Relaxed structures from a DFT study of interstitial Au in SrTiO3 (Pm-3m)

They can include metastable forms and reference structures, such as a clean host or a free molecule. Learned potentials proposed many of the starting structures, and made any amorphous part.

A periodic cell (AuO36Sr12Ti12, charge +3), relaxed in r2SCAN with forces of up to 0.11 eV/Å left:
61
Lattice="3.9067 7.8133 3.9067 3.9067 3.9067 -7.8133 -3.9067 7.8133 -3.9067" pbc="T T T"
Ti 1.961 9.646 -9.651
O 1.931 11.698 -9.72
Ti 1.973 13.752 -9.673
Sr -0.024 11.731 -7.865
Sr 3.878 7.73 -7.791
Sr 0.014 7.772 -7.761
O -1.902 9.736 -7.803
O 1.918 9.771 -7.817
O 1.979 13.667 -7.816
Sr 3.9 15.66 -7.795
O 3.926 9.677 -5.974
Ti -1.981 9.854 -5.97
Ti 1.95 5.842 -5.866
O 3.933 5.841 -5.886
O -1.908 7.805 -5.887
O 2.001 7.8 -5.888
Ti 1.963 9.8 -5.862
O 2.072 11.712 -5.861
O 5.725 11.71 -5.899
O 0.036 13.543 -5.866
Ti 1.945 13.656 -5.86
Ti 5.804 13.662 -5.899
O 3.891 17.525 -5.902
O -0.009 5.849 -5.824
O 0.038 9.789 -5.815
O 3.89 13.78 -5.845
O 1.856 15.606 -5.842
Sr 0.024 3.954 -3.928
O 2.026 5.824 -3.891
Au -1.946 7.8 -3.897
Sr 0.675 7.823 -3.884
Sr 3.985 7.812 -3.9
O 5.731 9.715 -3.905
O -1.951 9.791 -3.916
O 2.095 9.784 -3.9
Sr 0.004 11.657 -3.931
Sr 3.831 11.69 -3.908
Sr 7.149 11.676 -3.943
O 1.94 13.652 -3.893
O 5.797 13.672 -3.91
O -1.892 3.9 -1.951
O 0.026 9.67 -2.007
Ti 5.843 9.703 -1.955
O -1.881 11.696 -1.961
Ti 1.928 13.565 -2.043
O 1.914 3.881 -1.942
Ti 1.988 5.839 -1.921
O 0.032 5.896 -1.931
O 2.097 7.795 -1.911
Ti 1.995 9.76 -1.894
O 1.896 11.714 -1.933
O 5.836 11.702 -1.918
O -0.011 13.742 -1.886
O 3.901 9.827 -1.834
O 2.034 5.814 -0.005
Sr 0.014 7.797 -0.025
Sr 3.891 7.8 0.023
O 1.894 9.78 0.013
O 1.972 13.621 0.021
Ti 1.906 5.834 1.885
O 3.895 9.698 1.943

A periodic cell (AuO36Sr12Ti12, charge +1), relaxed in r2SCAN with forces of up to 0.42 eV/Å left:
61
Lattice="3.9067 7.8133 3.9067 3.9067 3.9067 -7.8133 -3.9067 7.8133 -3.9067" pbc="T T T"
O -0.007 9.82 -9.747
Ti 1.968 9.82 -9.669
Ti 1.958 13.635 -9.657
O 1.962 11.737 -9.193
O 1.888 5.955 -7.817
Sr 0.056 7.818 -7.847
O 1.99 9.537 -7.804
Sr -0.068 11.748 -7.788
O 1.936 13.958 -7.78
O 2.015 11.723 -6.062
Ti -1.978 9.739 -5.968
O 3.933 5.787 -5.913
Ti 1.943 5.88 -5.864
O 3.92 9.746 -5.875
O 0.014 9.751 -5.884
Ti 1.976 9.815 -5.914
O 5.726 11.743 -5.85
Ti 1.95 13.693 -5.866
O 3.889 13.779 -5.89
O -0.017 5.974 -5.804
O 2.08 7.81 -5.788
O 0.021 13.608 -5.832
O 1.896 15.665 -5.657
O 1.917 2.225 -3.916
Sr -0.012 4.002 -3.915
O 2.022 5.805 -3.901
Au -1.945 7.819 -3.909
Sr 0.636 7.851 -3.868
Sr 3.976 7.854 -3.89
O 5.823 9.67 -3.889
O -1.911 9.834 -3.906
O 1.996 9.898 -3.924
Sr -0.016 11.668 -3.908
Sr 3.835 11.709 -3.935
Sr 7.171 11.719 -3.946
O 1.974 13.432 -3.937
O 1.948 15.652 -2.516
Ti 1.938 13.725 -2.072
O -1.901 3.93 -2.022
O 0.011 5.971 -1.995
O 2.094 7.832 -1.965
O -1.914 11.728 -2.022
O 5.739 11.767 -2.023
O -0.005 13.771 -1.951
O 1.907 3.92 -1.873
Ti 1.977 5.817 -1.921
O 0.017 9.707 -1.948
Ti 1.981 9.839 -1.919
O 3.901 9.826 -1.941
Ti 5.828 9.756 -1.905
O 1.927 11.751 -1.889
Sr 0.008 3.84 0.008
O 1.951 5.912 -0.003
Sr 0.093 7.832 0.018
Sr 3.819 7.825 -0.017
O 1.968 9.758 0.002
Sr 0.017 11.799 -0.007
O 1.921 13.623 0.004
Ti 1.919 5.812 1.914
Ti 1.922 9.835 1.915
O 3.9 9.697 2.003

A periodic cell (AuO36Sr12Ti12, charge +2, atomic moments summing to 0.9 μB), relaxed in r2SCAN with forces of up to 0.57 eV/Å left:
61
Lattice="3.9067 7.8133 3.9067 3.9067 3.9067 -7.8133 -3.9067 7.8133 -3.9067" pbc="T T T"
Ti 1.958 9.677 -9.687
Ti 1.969 13.721 -9.699
O 1.933 11.701 -9.588
Sr 3.88 7.749 -7.804
Sr 0.01 7.781 -7.78
O 1.913 9.712 -7.815
O -1.896 9.789 -7.804
Sr -0.015 11.722 -7.843
O 1.976 13.72 -7.807
Sr 3.894 15.649 -7.804
O 3.925 9.674 -5.968
Ti 1.949 5.842 -5.86
O 3.935 5.836 -5.901
O 1.996 7.791 -5.881
Ti -1.974 9.823 -5.934
Ti 1.964 9.789 -5.882
O 2.067 11.704 -5.904
O 5.727 11.712 -5.907
O 0.032 13.544 -5.861
Ti 1.948 13.656 -5.858
Ti 5.806 13.678 -5.895
O 3.892 13.776 -5.851
O 3.894 17.534 -5.91
O 1.93 3.896 -5.827
O -0.007 5.854 -5.809
O 0.034 9.781 -5.802
O 1.859 15.613 -5.808
Sr 0.022 3.937 -3.913
O 2.039 5.838 -3.899
Au -1.933 7.799 -3.901
Sr 0.638 7.823 -3.87
Sr 3.989 7.803 -3.902
O 5.73 9.724 -3.895
O 2.095 9.773 -3.911
O -1.951 9.917 -3.912
Sr 0.011 11.667 -3.914
Sr 3.826 11.697 -3.91
Sr 7.165 11.679 -3.944
O 1.948 13.598 -3.904
O 5.787 13.667 -3.907
O 1.992 15.616 -2.12
O 1.9 3.89 -1.99
O 0.028 9.661 -2.014
O 1.892 11.705 -1.986
Ti 1.931 13.597 -2.016
O -1.878 3.892 -1.909
Ti 1.992 5.823 -1.92
O 0.03 5.914 -1.949
O 2.097 7.793 -1.907
Ti 5.84 9.713 -1.93
Ti 1.996 9.776 -1.902
O -1.873 11.707 -1.915
O -0.01 13.752 -1.885
O 3.904 9.829 -1.838
O 2.023 5.796 -0.003
Sr 0.01 7.801 -0.024
Sr 3.895 7.793 0.024
O 1.9 9.801 0.008
O 1.967 13.493 0.015
Ti 1.903 5.82 1.9
O 3.898 9.68 1.956

A periodic cell (AuO78Sr26Ti26, charge +3), relaxed in r2SCAN with forces of up to 0.14 eV/Å left:
131
Lattice="11.72 3.9067 0 0 11.72 -3.9067 3.9067 0 11.72" pbc="T T T"
O 0.009 5.893 -1.957
O 1.984 7.815 -1.951
O 3.913 9.816 -1.962
Ti 9.773 9.754 -1.957
O 11.712 13.67 -1.997
O 5.804 7.813 -1.936
Ti 5.898 9.732 -1.933
O 7.833 9.694 -1.919
O 1.928 11.721 -1.915
O 5.962 11.713 -1.912
O 9.736 11.712 -1.949
Ti 9.741 13.64 -1.905
Ti 1.958 9.665 -1.839
O 7.815 13.692 -1.849
O 1.943 1.991 -0.001
Sr 3.93 3.907 0.006
Sr 7.706 3.922 0.006
Sr 11.038 3.903 -0.004
O 1.952 5.851 -0.01
O 5.87 5.854 0.004
O 9.679 5.894 -0.004
Sr 3.933 7.785 0.029
Sr 7.817 7.8 0.013
Sr 11.679 7.806 0.009
O 1.931 9.778 -0.001
O 5.871 9.755 0.006
O 9.781 9.762 0.004
Sr 3.934 11.718 -0.015
Sr 7.821 11.703 0.001
Sr 11.686 11.693 0.031
O 9.816 13.648 0.012
O 3.92 1.912 1.909
O 1.974 3.907 1.943
Ti 1.941 5.912 1.943
O 3.904 5.867 1.941
O 11.715 5.863 1.943
O 1.945 7.816 1.926
O 3.906 9.761 1.924
Ti 5.853 9.766 1.911
Ti 9.756 9.773 1.941
O 7.809 13.665 1.92
Ti 5.891 1.991 1.985
O 5.854 3.91 1.965
O 9.704 3.912 1.999
Ti 5.851 5.879 1.97
O 7.795 5.882 1.989
Ti 9.735 5.899 2.001
O 5.85 7.82 1.968
O 9.755 7.819 1.959
O 11.725 9.748 1.956
Ti 1.949 9.789 1.991
O 7.808 9.773 1.965
O 1.962 11.72 1.951
O 5.852 11.72 1.954
O 9.779 11.718 1.973
Ti 9.766 13.676 1.953
O 11.727 13.683 1.987
Ti 1.954 2.072 2.065
O 1.978 1.945 3.906
O 5.811 1.97 3.92
Sr 3.928 3.942 3.927
Sr 7.824 3.922 3.911
Sr 11.68 3.914 3.906
O 1.977 5.86 3.891
O 5.838 5.859 3.921
O 9.764 5.883 3.912
Sr 3.884 7.777 3.883
Sr 7.826 7.792 3.89
Sr 11.704 7.836 3.922
O 9.772 9.745 3.9
O 5.84 9.776 3.906
Sr 3.878 11.721 3.918
Sr 7.851 11.713 3.905
Sr 11.707 11.706 3.902
O 9.722 13.702 3.894
O 13.727 13.658 3.892
Ti 5.854 9.648 5.748
Ti 5.861 1.927 5.82
O 9.757 3.911 5.84
O 11.727 5.856 5.846
O 13.687 7.807 5.843
Ti 9.793 9.731 5.81
O 11.742 9.746 5.822
Ti 13.681 9.747 5.841
O 5.892 11.72 5.823
O 9.836 11.719 5.812
O 13.685 11.718 5.847
Ti 13.637 13.637 5.825
Ti 9.784 13.71 5.807
O 11.723 13.659 5.755
O 3.909 1.958 5.887
O 5.868 3.903 5.888
Ti 5.867 5.805 5.869
O 3.912 5.855 5.87
O 7.81 5.878 5.855
Ti 9.773 5.857 5.872
Ti 13.678 5.859 5.898
O 5.845 7.813 5.867
O 9.781 7.81 5.854
O 3.9 9.81 5.903
O 7.825 9.768 5.87
O 5.885 1.939 7.814
Sr 3.876 3.936 7.783
Sr 7.842 3.935 7.78
Sr 11.711 3.926 7.81
O 5.864 5.872 7.822
O 9.752 5.865 7.809
O 13.668 5.875 7.805
Sr 3.879 7.814 7.805
Sr 7.851 7.823 7.801
Sr 11.712 7.829 7.797
O 5.877 9.728 7.814
O 9.858 9.736 7.817
O 13.666 9.774 7.808
Au 5.86 11.72 7.814
Sr 8.501 11.727 7.814
Sr 11.825 11.706 7.802
O 13.552 13.649 7.811
O 9.893 13.701 7.815
Ti 5.845 2.055 9.65
O 13.578 3.917 9.722
O 11.704 5.935 9.73
Ti 13.626 5.898 9.743
O 13.734 7.816 9.748
O 3.907 1.907 9.774
O 7.828 1.957 9.81
O 5.835 3.906 9.762
O 9.801 3.917 9.761
O 7.807 5.829 9.769
Ti 5.856 5.862 9.767
Ti 9.75 5.873 9.769

A periodic cell (AuO78Sr26Ti26, charge +1), relaxed in r2SCAN:
131
Lattice="11.72 3.9067 0 0 11.72 -3.9067 3.9067 0 11.72" pbc="T T T"
O 1.981 7.815 -2.018
Ti 9.787 9.75 -1.968
O 3.913 9.856 -1.972
O 6.012 11.71 -1.979
O 11.715 13.717 -1.968
O 5.79 7.819 -1.852
Ti 5.905 9.74 -1.913
O 7.838 9.674 -1.91
O 9.74 11.719 -1.86
Ti 9.742 13.643 -1.908
O 7.818 13.693 -1.894
Ti 1.963 9.78 -1.846
O 1.944 11.721 -1.378
O 1.961 2.003 0
O 5.934 2.031 -0.004
Sr 3.883 3.859 0.001
Sr 7.71 3.906 0.005
Sr 11.059 3.91 -0.004
O 5.876 5.741 -0.014
O 1.937 5.933 0.008
O 9.689 5.937 -0.006
Sr 3.896 7.779 0.011
Sr 7.815 7.798 0.009
Sr 11.733 7.757 -0.007
O 1.952 9.512 0.031
O 9.799 9.682 0.001
O 5.865 9.86 0.008
Sr 3.972 11.715 0.039
Sr 7.817 11.71 0.008
Sr 11.719 11.682 0.008
O 9.782 13.722 0.015
O 5.844 7.801 1.789
O 1.948 11.72 1.817
O 3.92 1.872 1.941
O 1.962 3.889 1.881
Ti 1.95 5.828 1.948
O 11.717 5.803 1.933
O 3.904 5.851 1.93
Ti 1.949 9.74 1.95
O 3.908 9.768 1.95
Ti 5.861 9.764 1.95
O 7.817 9.755 1.942
Ti 9.775 9.759 1.922
O 9.778 11.711 1.892
O 7.816 13.669 1.943
Ti 5.89 1.983 2.005
O 5.854 3.898 2.043
O 9.666 3.911 1.954
Ti 5.841 5.889 1.96
O 7.794 5.888 1.985
Ti 9.727 5.888 1.999
O 9.776 7.806 2.016
O 11.723 9.749 1.975
Ti 9.768 13.673 1.952
O 11.722 13.676 1.963
Ti 1.95 1.916 2.061
O 1.949 7.789 2.095
O 5.868 11.72 2.089
O 5.854 1.867 3.92
O 1.956 2.208 3.94
Sr 3.924 3.927 3.913
Sr 7.814 3.927 3.918
Sr 11.646 3.908 3.945
O 1.984 5.741 3.922
O 9.772 5.825 3.915
O 5.832 5.975 3.888
Sr 3.891 7.788 3.895
Sr 7.817 7.802 3.908
Sr 11.716 7.819 3.901
O 5.863 9.512 3.871
O 9.762 9.8 3.897
Sr 3.843 11.719 3.865
Sr 7.888 11.714 3.864
Sr 11.722 11.695 3.893
O 9.755 13.622 3.89
O 13.685 13.758 3.894
O 5.872 11.723 5.282
O 5.866 3.93 5.715
Ti 5.862 9.79 5.747
O 7.813 5.874 5.837
O 9.757 7.819 5.798
Ti 9.804 9.737 5.81
O 11.742 9.736 5.826
O 13.684 11.727 5.769
Ti 13.644 13.639 5.808
Ti 9.791 13.7 5.809
O 11.722 13.654 5.8
O 3.91 1.95 5.864
Ti 5.865 1.974 5.863
O 9.759 3.914 5.92
O 3.912 5.869 5.881
Ti 5.863 5.884 5.86
Ti 9.759 5.865 5.889
O 11.72 5.871 5.868
Ti 13.675 5.858 5.856
O 5.857 7.827 5.922
Ti 13.692 9.731 5.851
O 3.9 9.848 5.872
O 7.819 9.825 5.879
O 9.873 11.715 5.857
O 13.693 7.823 6.023
O 5.867 2.211 7.782
Sr 3.919 3.936 7.801
Sr 7.814 3.941 7.803
Sr 11.721 3.915 7.803
O 5.879 5.788 7.805
O 13.671 5.766 7.803
O 9.738 5.943 7.811
Sr 11.718 7.824 7.8
Sr 3.931 7.853 7.811
Sr 7.803 7.864 7.816
O 5.856 9.692 7.812
O 9.848 9.69 7.818
O 13.661 9.883 7.825
Au 5.862 11.705 7.812
Sr 8.478 11.72 7.816
Sr 11.826 11.716 7.804
O 13.605 13.595 7.816
Ti 5.852 1.927 9.656
O 9.798 3.905 9.671
Ti 13.63 5.883 9.721
O 11.698 5.951 9.722
O 13.746 7.806 9.664
O 3.905 1.866 9.783
O 7.826 1.908 9.78
O 5.838 3.903 9.837
O 13.528 3.916 9.79
O 7.811 5.825 9.78
O 3.913 5.892 9.751
Ti 5.86 5.856 9.767
Ti 9.745 5.87 9.779

A periodic cell (AuO78Sr26Ti26, charge +2, atomic moments summing to 0.9 μB), relaxed in r2SCAN:
131
Lattice="11.72 3.9067 0 0 11.72 -3.9067 3.9067 0 11.72" pbc="T T T"
O 0.008 5.892 -1.96
O 3.918 9.819 -1.971
Ti 9.776 9.754 -1.956
O 11.711 13.676 -2.003
O 1.982 7.804 -1.885
O 5.806 7.812 -1.934
Ti 1.958 9.691 -1.871
Ti 5.9 9.733 -1.923
O 7.836 9.692 -1.914
O 5.97 11.712 -1.92
O 9.736 11.714 -1.944
Ti 9.74 13.642 -1.907
O 1.933 11.719 -1.785
O 7.816 13.693 -1.846
O 1.945 2.132 -0.005
Sr 3.92 3.901 0.006
Sr 7.707 3.919 0.006
Sr 11.054 3.905 -0.004
O 1.945 5.805 -0.001
O 5.877 5.844 -0.003
O 9.674 5.892 -0.003
Sr 3.919 7.791 0.023
Sr 7.816 7.8 0.013
Sr 11.691 7.801 0.004
O 1.932 9.732 0.009
O 5.866 9.764 0.005
O 9.785 9.761 0.004
Sr 3.924 11.719 -0.014
Sr 7.819 11.704 0.009
Sr 11.703 11.695 0.024
O 9.824 13.651 0.012
O 3.922 1.902 1.9
Ti 1.944 5.888 1.947
O 3.904 5.869 1.936
O 11.714 5.853 1.931
O 1.945 7.808 1.941
O 5.853 7.814 1.941
O 3.907 9.76 1.927
Ti 5.855 9.768 1.934
Ti 9.761 9.774 1.942
O 1.96 11.719 1.933
O 7.811 13.665 1.911
Ti 1.953 2.038 2.028
Ti 5.889 1.989 1.994
O 1.975 3.909 2.008
O 5.851 3.905 1.957
O 9.704 3.913 1.999
Ti 5.847 5.88 1.966
O 7.795 5.88 1.992
Ti 9.731 5.899 1.997
O 9.758 7.818 1.959
O 11.723 9.748 1.964
Ti 1.951 9.778 1.969
O 7.81 9.771 1.957
O 5.856 11.72 1.973
O 9.779 11.718 1.97
Ti 9.767 13.676 1.953
O 11.726 13.682 1.995
O 1.974 1.99 3.914
O 5.809 1.963 3.917
Sr 3.918 3.931 3.921
Sr 7.819 3.923 3.914
Sr 11.693 3.912 3.899
O 5.835 5.849 3.906
O 1.981 5.871 3.905
O 9.772 5.881 3.912
Sr 3.894 7.787 3.887
Sr 7.813 7.802 3.898
Sr 11.719 7.825 3.914
O 5.844 9.728 3.896
O 9.765 9.745 3.9
Sr 3.887 11.718 3.916
Sr 7.839 11.715 3.913
Sr 11.713 11.704 3.898
O 9.716 13.697 3.893
O 13.729 13.663 3.893
O 5.886 11.72 5.689
Ti 5.861 1.937 5.841
O 9.758 3.909 5.843
O 7.812 5.876 5.847
O 5.844 7.808 5.801
Ti 5.855 9.677 5.78
Ti 9.797 9.73 5.814
O 11.742 9.747 5.819
Ti 13.685 9.745 5.845
O 9.838 11.716 5.813
Ti 13.64 13.637 5.817
Ti 9.785 13.706 5.81
O 11.724 13.657 5.752
O 3.909 1.957 5.883
O 5.87 3.91 5.869
Ti 5.865 5.828 5.864
O 3.912 5.852 5.873
Ti 9.771 5.855 5.872
O 11.726 5.857 5.853
Ti 13.68 5.857 5.873
O 9.78 7.81 5.854
O 13.685 7.812 5.868
O 3.899 9.817 5.91
O 7.826 9.775 5.881
O 13.688 11.721 5.855
O 5.885 1.989 7.802
Sr 3.892 3.93 7.789
Sr 7.825 3.931 7.787
Sr 11.716 3.924 7.802
O 5.869 5.913 7.812
O 9.75 5.865 7.809
O 13.674 5.864 7.805
Sr 3.89 7.818 7.805
Sr 7.84 7.826 7.807
Sr 11.716 7.827 7.796
O 5.874 9.583 7.816
O 9.864 9.737 7.815
O 13.661 9.78 7.814
Au 5.863 11.717 7.811
Sr 8.485 11.723 7.815
Sr 11.826 11.707 7.803
O 9.898 13.693 7.81
O 13.549 13.653 7.815
Ti 5.845 2.027 9.682
O 5.837 3.914 9.698
O 13.572 3.916 9.73
O 11.702 5.934 9.724
Ti 13.627 5.895 9.733
O 13.734 7.815 9.746
O 3.903 1.902 9.783
O 7.83 1.949 9.814
O 9.802 3.913 9.755
O 7.808 5.828 9.772
Ti 5.857 5.86 9.767
Ti 9.749 5.87 9.769

A periodic cell (AuO36Sr12Ti12, charge +1), relaxed in r2SCAN with forces of up to 0.28 eV/Å left:
61
Lattice="3.9067 7.8133 3.9067 3.9067 3.9067 -7.8133 -3.9067 7.8133 -3.9067" pbc="T T T"
Ti 1.906 13.67 -9.796
O -0.015 9.781 -9.68
Sr 3.867 7.179 -7.842
Sr 0.013 7.833 -7.847
O 1.879 9.782 -7.799
Sr 0.029 11.709 -7.847
Sr 3.845 12.379 -7.817
O 1.83 13.753 -7.821
Sr 3.858 15.711 -7.832
O 3.889 5.689 -5.953
O -0.034 9.791 -5.965
O 1.998 7.817 -5.883
O 5.68 7.845 -5.923
Ti -1.92 9.73 -5.942
O 5.696 11.724 -5.926
O 1.982 11.752 -5.89
Ti 5.818 13.68 -5.895
O 3.868 13.838 -5.894
O 1.868 15.659 -5.858
Ti 1.87 5.834 -5.845
Ti 1.982 9.78 -5.785
Ti 5.76 9.774 -5.8
Ti 1.854 13.711 -5.833
O -0.021 5.892 -5.74
O 3.844 9.795 -5.284
Sr -0.062 7.859 -3.969
O 2.151 5.861 -3.942
Sr 3.886 7.765 -3.895
O -1.913 9.719 -3.93
O 1.657 9.791 -3.907
O 6.04 9.776 -3.901
Sr 7.769 11.647 -3.942
Sr -0.109 11.732 -3.924
Sr 3.861 11.811 -3.893
O 5.749 13.616 -3.909
O 1.977 13.704 -3.913
O -0.027 5.85 -2.52
Ti 1.874 5.842 -2.086
Ti -1.961 5.86 -2.067
O 3.846 9.759 -2.108
O 1.826 7.844 -1.954
Ti 1.933 9.795 -2.033
Ti 5.834 9.771 -1.969
O 1.964 11.762 -1.991
O -0.064 13.685 -2.041
Ti 1.87 13.678 -1.997
O 1.956 15.619 -1.979
O -1.877 3.92 -1.912
O 1.844 3.903 -1.949
O 3.86 5.861 -1.894
O -1.851 7.817 -1.914
O -0.065 9.963 -1.894
O 5.769 11.708 -1.942
Sr 3.859 11.651 -0.063
Au -0.004 5.862 -0.043
O 1.997 5.877 -0.02
Sr 3.814 7.821 -0.019
O 1.974 9.846 -0.023
O 5.74 9.766 -0.024
O 1.7 13.685 -0.025
O 3.852 9.624 1.956

A periodic cell (AuO36Sr12Ti12, charge +3), relaxed in HSE06 with forces of up to 0.16 eV/Å left:
61
Lattice="3.9067 7.8133 3.9067 3.9067 3.9067 -7.8133 -3.9067 7.8133 -3.9067" pbc="T T T"
O 1.936 11.698 -9.742
Ti 1.969 13.76 -9.664
Ti 1.961 9.638 -9.646
Sr -0.02 11.731 -7.867
Sr 3.879 7.731 -7.789
Sr 0.011 7.771 -7.756
O -1.914 9.739 -7.796
O 1.932 9.764 -7.823
O 1.974 13.669 -7.817
Sr 3.898 15.664 -7.794
O 3.933 9.691 -5.957
Ti -1.991 9.86 -5.977
Ti 1.946 5.843 -5.864
O 3.934 5.845 -5.879
O -1.913 7.804 -5.872
O 1.996 7.799 -5.883
Ti 1.954 9.805 -5.861
O 2.056 11.712 -5.869
O 5.747 11.712 -5.902
O 0.035 13.561 -5.858
Ti 1.94 13.656 -5.859
Ti 5.798 13.665 -5.902
O 3.894 13.76 -5.853
O 3.889 17.525 -5.882
O -0.004 5.847 -5.829
O 0.045 9.787 -5.828
O 1.87 15.605 -5.843
Sr 0.023 3.958 -3.931
O 2.024 5.831 -3.889
Au -1.95 7.798 -3.9
Sr 0.675 7.826 -3.875
Sr 3.98 7.819 -3.9
O 5.751 9.719 -3.898
O -1.946 9.77 -3.914
O 2.078 9.783 -3.904
Sr 0.003 11.649 -3.927
Sr 3.832 11.684 -3.913
Sr 7.154 11.676 -3.943
O 1.95 13.648 -3.893
O 5.807 13.671 -3.911
Ti 1.925 13.557 -2.052
O -1.904 3.904 -1.951
O 0.027 9.691 -1.992
Ti 5.844 9.697 -1.953
O -1.896 11.693 -1.961
O 1.927 3.878 -1.945
Ti 1.986 5.835 -1.918
O 0.035 5.884 -1.934
O 2.08 7.793 -1.905
Ti 1.998 9.762 -1.885
O 1.915 11.718 -1.937
O 5.84 11.704 -1.923
O -0.005 13.72 -1.906
O 3.899 9.813 -1.848
O 2.02 5.813 -0.003
Sr 0.012 7.799 -0.026
Sr 3.89 7.796 0.023
O 1.906 9.785 0.011
O 1.967 13.639 0.017
Ti 1.898 5.832 1.878
O 3.898 9.713 1.941

A periodic cell (AuO36Sr12Ti12, charge +2, net moment 1 μB), relaxed in HSE06 with forces of up to 0.18 eV/Å left:
61
Lattice="3.9067 7.8133 3.9067 3.9067 3.9067 -7.8133 -3.9067 7.8133 -3.9067" pbc="T T T"
Ti 1.957 9.667 -9.678
Ti 1.962 13.727 -9.69
O 1.941 11.7 -9.596
Sr -0.016 11.724 -7.853
Sr 3.879 7.737 -7.802
Sr 0.01 7.778 -7.77
O 1.928 9.711 -7.816
O -1.91 9.79 -7.804
O 1.966 13.72 -7.807
Sr 3.892 15.662 -7.805
O 3.929 9.689 -5.958
Ti 1.945 5.844 -5.86
O 3.935 5.84 -5.891
O 1.995 7.79 -5.881
Ti -1.982 9.832 -5.945
Ti 1.957 9.792 -5.882
O 2.054 11.702 -5.905
O 5.747 11.711 -5.909
O 0.033 13.562 -5.853
Ti 1.943 13.656 -5.859
Ti 5.801 13.678 -5.896
O 3.894 13.758 -5.86
O 3.893 17.532 -5.89
O 1.933 3.899 -5.832
O -0.005 5.852 -5.819
O 0.038 9.781 -5.82
O 1.871 15.615 -5.807
Sr 0.023 3.95 -3.915
O 2.032 5.839 -3.898
Au -1.947 7.798 -3.901
Sr 0.669 7.827 -3.867
Sr 3.982 7.811 -3.898
O 5.744 9.723 -3.893
O 2.084 9.778 -3.912
O -1.945 9.906 -3.912
Sr 0.011 11.653 -3.914
Sr 3.829 11.69 -3.913
Sr 7.157 11.675 -3.945
O 1.958 13.598 -3.905
O 5.798 13.664 -3.907
O 1.985 15.616 -2.113
O 1.92 3.891 -1.987
O 0.028 9.685 -1.994
O 1.913 11.705 -1.981
Ti 1.93 13.589 -2.026
O -1.898 3.892 -1.912
Ti 1.989 5.823 -1.918
O 0.031 5.894 -1.945
O 2.081 7.794 -1.9
Ti 5.84 9.709 -1.93
Ti 1.997 9.777 -1.895
O -1.894 11.706 -1.918
O -0.005 13.725 -1.907
O 3.902 9.815 -1.847
O 2.014 5.795 -0.004
Sr 0.011 7.802 -0.032
Sr 3.892 7.793 0.032
O 1.911 9.802 0.01
O 1.963 13.503 0.014
Ti 1.898 5.817 1.893
O 3.901 9.704 1.949

A periodic cell (AuO36Sr12Ti12, charge +1), relaxed in HSE06 with forces of up to 0.10 eV/Å left:
61
Lattice="3.9067 7.8133 3.9067 3.9067 3.9067 -7.8133 -3.9067 7.8133 -3.9067" pbc="T T T"
O -0.007 9.815 -9.741
Ti 1.971 9.815 -9.658
Ti 1.955 13.641 -9.648
O 1.969 11.74 -9.211
O 1.898 5.945 -7.818
Sr 3.914 7.741 -7.803
Sr 0.057 7.817 -7.835
O 1.987 9.555 -7.803
Sr -0.061 11.751 -7.798
O 1.936 13.936 -7.78
Ti -1.982 9.74 -5.976
O 2.01 11.719 -6.039
O 3.936 5.801 -5.898
Ti 1.941 5.878 -5.863
O 0.017 9.757 -5.885
Ti 1.973 9.816 -5.911
O 3.919 9.753 -5.883
O 5.744 11.746 -5.859
Ti 1.949 13.69 -5.867
O 3.887 13.766 -5.887
O -0.018 5.961 -5.817
O 2.064 7.805 -5.797
O 0.025 13.62 -5.833
O 1.905 15.668 -5.678
O 1.925 2.206 -3.916
Sr -0.013 4.007 -3.919
O 2.012 5.813 -3.898
Au -1.95 7.818 -3.909
Sr 0.656 7.85 -3.867
Sr 3.979 7.856 -3.89
O 5.82 9.691 -3.89
O -1.917 9.832 -3.909
O 2 9.88 -3.923
Sr -0.017 11.659 -3.907
Sr 3.833 11.706 -3.93
Sr 7.156 11.723 -3.946
O 1.978 13.454 -3.938
O 1.942 15.652 -2.503
Ti 1.936 13.72 -2.08
O -1.915 3.926 -2.008
O 0.008 5.947 -1.982
O 2.075 7.833 -1.955
O -1.924 11.736 -2.007
O 5.758 11.769 -2.012
O -0.001 13.755 -1.958
O 1.922 3.926 -1.89
Ti 1.981 5.811 -1.915
O 0.015 9.724 -1.947
Ti 1.984 9.845 -1.911
O 3.903 9.82 -1.93
Ti 5.829 9.75 -1.91
O 1.934 11.745 -1.906
O 1.954 5.897 -0.002
Sr 0.091 7.831 0.014
Sr 3.815 7.825 -0.019
O 1.96 9.774 0.003
Sr 0.011 11.81 -0.006
O 1.925 13.624 0.007
Ti 1.914 5.806 1.906
Ti 1.915 9.842 1.911
O 3.906 9.72 1.983

A periodic cell (AuO36Sr12Ti12, charge +3), relaxed in DD-RSH-CAM:
61
Lattice="3.9067 7.8133 3.9067 3.9067 3.9067 -7.8133 -3.9067 7.8133 -3.9067" pbc="T T T"
O 1.949 11.7 -9.754
Ti 1.966 13.761 -9.661
Ti 1.962 9.638 -9.645
Sr -0.021 11.733 -7.868
Sr 3.874 7.73 -7.785
Sr 0.011 7.769 -7.754
O -1.927 9.741 -7.797
O 1.947 9.761 -7.823
O 1.966 13.672 -7.817
Sr 3.893 15.668 -7.791
Ti -1.993 9.86 -5.978
Ti 1.945 5.844 -5.863
O 3.935 5.842 -5.877
O -1.926 7.803 -5.862
O 1.999 7.797 -5.881
O 3.933 9.709 -5.939
Ti 1.95 9.803 -5.865
O 2.037 11.711 -5.871
O 5.769 11.71 -5.904
Ti 1.939 13.656 -5.859
O 3.898 13.737 -5.863
Ti 5.798 13.667 -5.899
O 3.894 17.532 -5.869
O -0.002 5.851 -5.832
O 0.043 9.781 -5.839
O 0.031 13.583 -5.848
O 1.889 15.606 -5.841
Sr 0.026 3.959 -3.934
O 2.02 5.832 -3.89
Au -1.946 7.798 -3.901
Sr 0.679 7.826 -3.876
Sr 3.978 7.827 -3.894
O 5.766 9.717 -3.896
O -1.939 9.759 -3.913
O 2.063 9.785 -3.905
Sr 0.006 11.645 -3.929
Sr 3.833 11.675 -3.92
Sr 7.149 11.676 -3.939
O 1.96 13.645 -3.895
O 5.811 13.671 -3.911
Ti 1.925 13.556 -2.055
O 0.024 9.715 -1.973
O -1.916 11.693 -1.961
O -1.922 3.903 -1.95
O 1.945 3.879 -1.948
Ti 1.984 5.832 -1.919
O 0.029 5.867 -1.937
O 2.059 7.795 -1.904
Ti 5.846 9.699 -1.949
Ti 1.997 9.765 -1.881
O 3.901 9.793 -1.865
O 1.937 11.718 -1.937
O 5.838 11.706 -1.925
O 0.001 13.696 -1.925
O 2.004 5.81 -0.004
Sr 0.018 7.799 -0.024
Sr 3.881 7.795 0.021
O 1.92 9.788 0.012
O 1.96 13.65 0.015
Ti 1.898 5.829 1.876
O 3.907 9.731 1.944
